According to DFT (PBEsol), a (010)-oriented surface of monoclinic TlHfS2F (P2_1/m, No. 11) (slab thickness = 5.5 Å) has a surface energy of 0.62 J/m2.
At the LAK level, Cr substituting for In in InN (F-43m) (1 in 16) (remark: doubtful: the moment doesn't fit the electron count, so bands are partly filled on this k-mesh) shows a net spin moment of the cell of 2.037 μB and a largest spin moment on one atom of 2.073 μB.
According to DFT (PBEsol), a neutral Si monovacancy (V_Si) in tetragonal ordered BaIrSn0.5Si0.5 (P4mm, No. 99) (24 atoms per supercell) has a density of states within about 0.4 eV of the Fermi level of 0.670 states/eV per atom.
According to SCAN+rVV10, a Cd-for-In substitution (Cd_In) (next to 1 Ag, 6 In and 4 Ni) in trigonal Ni5AgIn9 (P31m, No. 157) (11.1% Cd substitution) has a density of states within about 0.4 eV of the Fermi level of 0.322 states/eV per atom.
At the TM level, a Ge-for-C substitution (Ge_C) (site 3 of 8) in rhombohedral WSiC2 (R3m, No. 160) (3.12% Ge substitution) (remark: doubtful: the cells may differ in a second way, such as a distortion that only some of them made, so their differences needn't come from the stated change) shows a density of states within about 0.4 eV of the Fermi level of 0.276 states/eV per atom.
At the DFT (r2SCAN) level, a Zn-for-Co substitution (Zn_Co) in double perovskite Sr2CoNbO6 (Fm-3m, No. 225) (1 of 4 replaced) (remark: doubtful: the cells may be in different spin or electronic states, so their differences needn't come from the stated change) shows a net spin moment of the cell of 13 μB.
At the DFT (LDA) level, FrSnBr3 (Pm-3m) shows a calculated widest gap near the Fermi level of 0.464 eV and a calculated gap between filled and empty levels of 0.464 eV.
According to WC, a (11-20)-oriented surface of hexagonal Ta4SnC2P (P-6m2, No. 187) (slab thickness = 4.9 Å) (remark: doubtful: it includes the strain energy of another functional's geometry) has a surface energy of 2.58 J/m2.
At the HSE06+D3(BJ) level, a neutral Te monovacancy (V_Te) in rhombohedral ordered W0.5Mo0.5S1.5Te0.5 (R3m, No. 160) (relative to the pure elements, supercell of 54 atoms) (remark: doubtful: it includes the strain energy of another functional's geometry) shows a formation energy of 2.11 eV.
At the SCAN+rVV10 level, a Rh-for-Zn substitution (Rh_Zn) in wurtzite-derived ZnSiN2 (1 of 8 replaced) shows a net spin moment of the cell of 3 μB and a largest spin moment on one atom of 1.967 μB.
According to DFT (PBEsol), a (11-20)-oriented surface of rhombohedral La3P2 (R-3m, No. 166) (slab thickness = 6.2 Å) has a work function of 2.89 eV.
Measurements on Cu3PSe4 (Pmn21) find an optical gap of 1.4 eV (at room temperature, by diffuse reflectance, on a powder). At the HISS level, Cu3PSe4 (I-42m) shows a calculated widest gap near the Fermi level of 1.860 eV and a calculated gap between filled and empty levels of 1.860 eV.
According to DFT (r2SCAN), a neutral H interstitial in PbGe4O9 (C2) (28-atom cell, from the pure elements) has a formation energy of 1.79 eV.
At the HISS level, a (110) film of BeSnSb2 (about 11 Å thick (on the ordered crystal's own axes)) shows a calculated smallest direct gap of 0.780 eV.
At the hybrid DFT (HSE06) level, a (101)-oriented surface of tetragonal Ca3W2N6 (I4/mmm, No. 139) (slab thickness = 7.6 Å) shows a calculated band gap of 1.74 eV.
According to hybrid DFT (HSE06), an Y-for-Mg substitution (Y_Mg) in hexagonal MgMoN2 (P6_3/mmc, No. 194) (1 of 8 replaced) has a calculated gap between filled and empty levels of 0.000 eV.
According to DFT (r2SCAN), the (110) surface of Co4AgAl5 (P4/mmm) (6.0 Å film) has a calculated band gap of 0.00 eV.
At the hybrid DFT (HSE06) level, Rb6Li2Ag4Bi3Sb (Cm) (remark: doubtful: the cell and its end members may not have kept one structure) shows an energy of mixing from Rb3LiAg2Bi2 and Rb3LiAg2Sb2 in the Pm structure of 0.385 meV/atom.
In the lab, bulk SrTiN2 (P4/nmm) shows a band gap of 1.63 eV (polycrystal, optical absorption edge). At the HSE12+SOC level, a (100)-oriented surface of tetragonal SrTiN2 (P4/nmm, No. 129) (slab thickness = 5.8 Å) shows a calculated smallest direct gap of 2.719 eV.
At the PET-OMAD-S (machine-learned potential) level, a Hg-for-In substitution (Hg_In) (site 1 of 3) in orthorhombic La2RhIn8 (Cmmm, No. 65) (1 of 24 replaced) shows a substitution energy of -0.05 eV.
At the PBEsol+DMFT level, a neutral Al vacancy (14-fold site) in CaMn4Al8 (Immm) (26-atom cell) shows a largest lasting moment of a d shell in the paramagnet of 1.754 μB and a largest instantaneous moment of a d shell of 2.526 μB.
According to DFT (PBEsol), a (100)-oriented surface of orthorhombic Ta2Ru5As (Pbam, No. 55) (slab thickness = 5.4 Å) has a surface energy of 2.86 J/m2.
At the DFT (PBEsol) level, a Fe-for-Co substitution (Fe_Co) (site 1 of 2) in orthorhombic Co2AuSn (Pmmm, No. 47) (biaxial ε∥ = +1% on (100) ≡ {110}_tet, doping level 1/16) shows a lattice constant a of 3.556 Å, a lattice constant b of 3.965 Å, a lattice constant c of 4.033 Å, a mean distance from the doped site to its 12 nearest neighbours of 2.734 Å and a change in volume per atom of 0.223 %.
At the DFT (r2SCAN) level, rhombohedral Cd6SO5 (R3, No. 146) shows a formation energy of -1.09 eV/atom.